Benchmark for C22H12N6NiS4 (P-1)

Volume
- expt.: 12.11 Å³/atom (293 K, diffraction)
- calculated, r2SCAN+rVV10: 11.77 Å³/atom